DFT results

## ordered Cd0.25Hg0.25Mg0.375Zn0.125Se [Cm, no. 8]
r²SCAN results
remark: doubtful: it includes the strain energy of another functional's geometry
formation energy from the elements: -0.90 eV per atom

## Sn4SiCGe4 [Imm2, no. 44]
PBE results
remark: doubtful: it includes the strain energy of another functional's geometry
formation energy from the elements: 0.36 eV per atom

## ordered Li2Zr0.5Ti0.5O3 [C2, no. 5]
PBEsol results
formation energy from the elements: -2.78 eV per atom

## ordered Sn0.5Ge0.5Sb2Se4 [Cm, no. 8], nanosheet, 1 ML
PET-OMat-S+D3(BJ) (machine-learned potential) results
formation energy from the elements: -0.24 eV per atom

## Sr3ZrTi2O9 [P-3m1, no. 164]
MACE-MPA-0+D3(BJ) (machine-learned potential) results
formation energy from the elements: -3.40 eV per atom

## YAl4N5 [C2/m]
r²SCAN results
formation energy from the elements: -1.37 eV per atom

## Sb3GaSe4Te2 [Cm, no. 8]
SevenNet-0 (machine-learned potential) results
remark: doubtful: it includes the strain energy of another functional's geometry
formation energy from the elements: -0.25 eV per atom

## ordered Sn0.1Ge0.1Si0.8C [P1, no. 1]
PET-MAD-S 1.6 (machine-learned potential) results
formation energy from the elements: -0.13 eV per atom

## PbSiGe2 [P3m1, no. 156]
PET-OMat-S (machine-learned potential) results
formation energy from the elements: 0.25 eV per atom

## Hf2ZrTiO8 [Pmmm]
PBE results
remark: doubtful: it includes the strain energy of another functional's geometry
formation energy from the elements: -3.28 eV per atom

## MgCdAlIn3S8 [R3m]
PET-OMAD-S (machine-learned potential) results
formation energy from the elements: -0.83 eV per atom

## Ca3GaAl2Sb [Imm2, no. 44]
LDA results
remark: doubtful: it includes the strain energy of another functional's geometry
formation energy from the elements: -0.52 eV per atom

## In3Ga3B2N8 [Cm]
r²SCAN+rVV10 results
remark: doubtful: it includes the strain energy of another functional's geometry
formation energy from the elements: -0.31 eV per atom

## ordered Mg0.75Zn0.25Se [P-43m, no. 215]
WC results
formation energy from the elements: -1.07 eV per atom

## ordered Mg0.5Zn0.5SiAs2 [I-4, no. 82]
PBEsol results
formation energy from the elements: -0.21 eV per atom

## Ag2S [Cmcm, no. 63]
PBE results
remark: doubtful: it includes the strain energy of another functional's geometry
formation energy from the elements: -0.04 eV per atom
experiment: Ag2S (P21/c): formation enthalpy -32.6 kJ/mol, or -0.113 eV/atom

## Y2CaSe4 [Fd-3m, no. 227]
r²SCAN results
formation energy from the elements: -2.19 eV per atom

## Ti2CN [P4/mmm, no. 123]
PBEsol results
formation energy from the elements: -1.47 eV per atom

## AlN
r²SCAN+D4 results
formation energy from the elements: -1.69 eV per atom
experiment: formation enthalpy -318 kJ/mol (hexagonal, 298 K)

## Pt3SiGe [Cmcm, no. 63]
PBEsol results
formation energy from the elements: -0.58 eV per atom

## 2H-TaS2 [P6_3/mmc, no. 194]
MACE-MPA-0 (machine-learned potential) results
remark: doubtful: it includes the strain energy of another functional's geometry
formation energy from the elements: -1.04 eV per atom
experiment: formation enthalpy -354 kJ/mol, or -1.223 eV/atom (powder, Kubaschewski's thermochemical tables)

## HfTi2Nb3N6 [Pmm2, no. 25]
PBE results
formation energy from the elements: -1.34 eV per atom

## ramsdellite MnO2 [Pnma, no. 62]
LDA results
remark: not the ground state
formation energy from the elements: -1.89 eV per atom
experiment: formation enthalpy -520.1 kJ/mol (orthorhombic, 298 K)

## Ni3Ti-type TiPd3
LDA results
remark: doubtful: it includes the strain energy of another functional's geometry
formation energy from the elements: -0.66 eV per atom
experiment: formation enthalpy -260 kJ/mol (powder, direct synthesis calorimetry)